{"compound": "trigonal Hf4S7Se", "space_group": "P3m1", "method": "SevenNet-l3i5+D3(BJ) (machine-learned potential)", "shear modulus (Hill average) [GPa]": 24.89, "Young's modulus (Hill average) [GPa]": 62.24, "elastic constant C11 [GPa]": 125.1, "elastic constant C12 [GPa]": 35.19, "elastic constant C13 [GPa]": 13.87, "elastic constant C33 [GPa]": 47.10}
{"compound": "rhombohedral Mn4Ni5ScSn5", "space_group": "R3m", "method": "GGA-PBE", "energy of formation [eV per atom]": -0.17}
{"compound": "YTlO3", "space_group": "R32", "method": "DFT-LDA", "mean electron mass [electron masses]": 0.25}
{"compound": "monoclinic AsNb3P2", "space_group": "Cm", "method": "PET-MAD-S 1.6 (machine-learned potential)", "lowest optical phonon at the zone centre (negative if imaginary) [cm⁻¹]": 117.8}
{"compound": "trigonal BrNNi2", "space_group": "P3m1", "system": "external pressure of 15 GPa", "method": "r²SCAN+rVV10", "density of states within about 0.2 eV of the Fermi level [states/eV per atom]": 0.896}
{"compound": "tetragonal KO6TiZr2", "space_group": "P4/mmm", "method": "DFT-LDA", "calculated band gap [eV]": 0.00}
{"compound": "hexagonal BaS3Ta", "space_group": "P63/mmc", "method": "r²SCAN", "calculated band gap [eV]": 0.00}
{"compound": "AgTaP2", "space_group": "R-3m", "method": "GGA-PBEsol", "volume [Å³ per atom]": 16.5}
{"compound": "CsRbI8", "space_group": "Pc", "system": "-2% biaxial strain in the (001) plane", "method": "HSE06@PBE", "calculated smallest direct gap [eV]": 2.680}
{"compound": "tetragonal GeHf5N8", "space_group": "I-4", "method": "PET-OMat-S (machine-learned potential)", "remark": "without LO-TO splitting", "top optical phonon [cm⁻¹]": 793}
{"compound": "Fe2Pt2PdNi3", "space_group": "Pmm2", "system": "-1.5% uniaxial strain along [001]", "method": "GGA-PBEsol", "net moment [μB per atom]": 1.15}
{"compound": "orthorhombic HfMg4S8Ti", "space_group": "P2221", "method": "MACE-MPA-0+D3(BJ) (machine-learned potential)", "bulk modulus [GPa]": 70}
{"compound": "rhombohedral GaInSeTe", "space_group": "R3m", "system": "biaxially strained by +1.2% in the (0001) plane", "method": "PBE+D3(BJ)", "volume [Å³ per atom]": 30.0}
{"compound": "tetragonal Ni2PdPt", "space_group": "P4mm", "system": "cell parameters taken from CoPtNi2", "method": "vdW-DF", "density of states within about 0.2 eV of the Fermi level [states/eV per atom]": 1.344, "mean Fermi velocity [10⁵ m/s]": 2.763, "spin polarisation near the Fermi level [%]": -49.62, "largest spin moment on one atom [μB]": 0.690}
{"compound": "Nb4AlC3", "space_group": "P63/mmc", "method": "r²SCAN", "lattice constant a [Å]": 3.142, "lattice constant c [Å]": 24.26, "density [g/cm³]": 6.962, "mean distance to the nearest neighbour [Å]": 2.282, "shortest distance from Nb to its first shell of neighbours [Å]": 2.165, "longest distance from Nb to its first shell of neighbours [Å]": 2.255, "measured": "a = 3.12, c = 24.12 Å (MAX phase), density 7 g/cm³ (413 MAX phase)"}
{"compound": "tetragonal BaO6SrTi2", "space_group": "P4/mmm", "system": "[001] axis strained uniaxially by +0.5%", "method": "PBE0", "calculated smallest direct gap [eV]": 4.216, "measured": "BaO6SrTi2 (alloy, Pm-3m): smallest direct gap 3.96 eV (film, optical transmittance)"}
{"compound": "monoclinic Ga3InN6Sc2", "space_group": "Pm", "system": "biaxially strained by +1.5% in the (010) plane", "method": "PET-OMat-S (machine-learned potential)", "energy relative to the unstrained cell [meV/atom]": 5.986, "mean in-plane stress, positive in tension [GPa]": 5.366}
{"compound": "Mg2ZnO3", "space_group": "P-3m1", "system": "+2% biaxial strain in the (0001) plane", "method": "rigid-ion Morse (force field)", "lowest optical phonon at the zone centre (negative if imaginary) [cm⁻¹]": 146.8}
{"compound": "MnFeCo2Ni4", "space_group": "C2/m", "method": "MEAM (force field)", "bulk modulus [GPa]": 195}
{"compound": "rhombohedral ClIInNa", "space_group": "R3m", "system": "external pressure of 2 GPa", "method": "GGA-PBEsol", "calculated band gap [eV]": 2.04}
{"compound": "monoclinic Al3In4N8Sc", "space_group": "Cm", "method": "PET-MAD-S 1.6 (machine-learned potential)", "energy of formation [eV per atom]": -0.85}
{"compound": "Hf3TiS8", "space_group": "P2/m", "method": "GGA-PBE", "calculated band gap [eV]": 0.38}
{"compound": "tetragonal CuGaN2Rb", "space_group": "P-4m2", "system": "[001] axis strained uniaxially by +2%", "method": "DFT-LDA", "volume [Å³ per atom]": 16.6}
{"compound": "orthorhombic B3N4Sc", "space_group": "Imm2", "method": "SevenNet-0 (machine-learned potential)", "remark": "doubtful: it includes the strain energy of another functional's geometry", "energy of formation [eV per atom]": -0.62}